formula, symmetry, system, measured, functional, remark, average volume per atom [A^3/atom]
B19 TiPt, -, -1% (100) biaxial strain, unstrained TiPt (Pm-3m): volume = 16.26 Å³/atom (diffraction), DFT-r2SCAN, -, 15.3
Ba4TiRu3O12, R-3m, at 2.5 GPa, -, DFT-PBEsol, doubtful, 12.9